formula & symmetry & case & theory & remark & result & measured \\
\hline
Pb2BaCl6 & P-31m, no. 162 & - & G0W0 from r²SCAN & - & calculated G₀W₀ quasiparticle band gap 5.83 eV & - \\
MoGd2O6 & C2/c, no. 15 & - & r²SCANh & - & calculated band gap 3.3 eV & band gap 3.28 eV (powder, absorption edge from reflection spectrum) \\
ZrCu2Ba2S5 & C2/m, no. 12 & - & HSE06+D3 & - & mean atomic volume 21 Å³/atom & - \\
La2Ir3Pb5 & Ibam & (101) surface & r2SCAN & on (101), O next to La, H to Ir & r2SCAN energy of H2O fragments coadsorbed on neighboring sites -1.33 eV & - \\